Crystal; Space group; Functional; Remark; V/N [Å³/atom]; measured
CaGaBSnO6; R3; r2SCAN; -; 12.0; -
CoSr3C3N3; P63/m; r2SCAN; -; 17.6; -
Sn2Cd2Se3Te; P4mm; r2SCAN; -; 26.5; -
La2YNi2B2N3; I4/mmm; PBEsol; -; 13.0; -
Cs3HSe2O8; C2/m; HSE06; -; 20.6; Cs3HSe2O8 (P21/m): volume 18.88 Å³/atom (diffraction)
PdLa3Ge3; Imm2; PET-OMat-S (machine-learned potential); -; 25.8; -
3R-tungsten diselenide; -; rev-vdW-DF2; -; 20.6; WSe2 (P63/mmc): volume 20.15 Å³/atom (diffraction)
Ti2SbTe2; R-3m; rVV10; -; 26.0; -
Ga5CrTi6; Immm; r2SCAN; -; 15.2; -
Zn8Ta; I4/mmm; r2SCAN; -; 14.4; -
K2O; P42/mnm; PBEsol; -; 25.0; K2O (Fm-3m): volume 22.22 Å³/atom (diffraction)
Ba2SrRuSb2O6; P-3m1; r2SCAN; -; 16.4; -
Pd3V4Ti2; Fmm2; PBEsol; -; 14.3; -
Hg4CdS4Se; Imm2; MACE-MPA-0 (machine-learned potential); -; 27.7; -
CrB-type manganese monoboride; -; PBEsol; -; 8.1; MnB (Pnma): volume 8.59 Å³/atom (300 K, diffraction)
tetragonal AgCsCl2; -; PET-OMAD-S (machine-learned potential); -; 29.9; AgCsCl2 (Cmcm): volume 29.84 Å³/atom (diffraction)
CrCs4S4; I-42m; HSE06; -; 37.5; -
Al2ScLaO6; P4/mmm; MACE-MPA-0 (machine-learned potential); -; 10.4; -
PdNb6Ta5; Immm; r2SCAN; -; 17.7; -
MgCs2Si; Cmcm; HSE06; -; 42.5; -
Pd5HfSi; Cmmm; PBEsol; -; 15.3; -
Cs2Bi2O5; P1; AM05; doubtful: a reported test of magnetic order or of stability may not show what is said of it; 24.3; -
SnPdNi4; P-1; PET-OMat-S (machine-learned potential); -; 13.0; -
Mo4ReS9Te; Cm; r2SCAN+D3(BJ); -; 18.8; -
HgCd2S3; Cmc21; r2SCAN+D3(BJ)-ATM+SOC; -; 25.2; -
Al5P2Sb3; Imm2; PBEsol; -; 25.3; -
Ga5Zr3; Cmcm; PBEsol; -; 17.3; -
perite (BiPbO2Cl); -; LDA; -; 18.4; volume 19.49 Å³/atom (diffraction)
SnGe7S2Se4Te2; I4mm; PBEsol; -; 23.0; -
Al6NiCuTi4; P-3m1; r2SCAN; doubtful; 15.0; -
Mg5Pt3; I4/mcm; r2SCAN; -; 17.4; -
Cs2RbCrF6; Fm-3m; r2SCAN; -; 19.3; -